[r2SCANh] Bi2 Ge3 O9 in No. 176: calculated minimum direct band gap = 4.56 eV
[r2SCAN+D4] zinc-blende InP in F-43m: sound velocity, longitudinal = 4.95 km s⁻¹, S-wave velocity V_S = 2.69 km s⁻¹, Θ_D = 301 K; vs experiment: longitudinal speed of sound = 4.99 km/s, transverse speed of sound = 3.1 km/s, Debye temperature = 321 K (zincblende, 0 K)
[r2SCAN+rVV10] cubic Sc2O3 in Ia-3: ΔH_f = -3.9 eV atom⁻¹; vs experiment: formation enthalpy = -1908 kJ/mol (298 K, Kubaschewski thermochemical tables)
[HSE06+D3] alpha-disodium molybdate (remark: of the electrons alone, at long wavelengths): refractive index = 1.66, n_max − n_min = 0.000; vs experiment: refractive index = 1.714 (powder, at 589 nm, grain immersion)
[MS2] CeTe3 in Cmcm: local spin moment on Ce = 0.96 Bohr magnetons
[BLYP] szomolnokite (FeSO4·H2O) in C2/c: local spin moment on Fe = 3.35 Bohr magnetons
[B3LYP] Cd1 Cs1 Gd1 Se3 in No. 63, structure from r2SCAN with the rVV10 vdW correction: calculated minimum direct band gap = 3.44 eV; vs experiment: band gap = 2.6 eV (single crystal, (010) face)
[RPBE] Mg4Nb2O9 in P-3c1 (remark: of the electrons alone, at long wavelengths): refractive index = 2.00, n_max − n_min = 0.0159
[r2SCAN0] B2 LuIr: magnetic moment = 0.0 Bohr magnetons per atom
[PBE+D3] manganese bismuth telluride in No. 166 (remark: D3 may have made this false; in its own antiferromagnetic order): magnetic moment = 0.0 Bohr magnetons per atom
[PET-OMATPES (a learned potential that was trained on r2SCAN), at its own relaxed structure and not DFT's] MnPt in P4/mmm: ΔH_f = -0.7 eV atom⁻¹
[PBEsol] antifluorite dimagnesium germanide in No. 225: elastic stiffness c33 = 113 GPa, elastic stiffness c44 = 44.2 GPa, elastic stiffness c66 = 44.2 GPa; vs experiment: C44 = 46.5 GPa (sound velocities)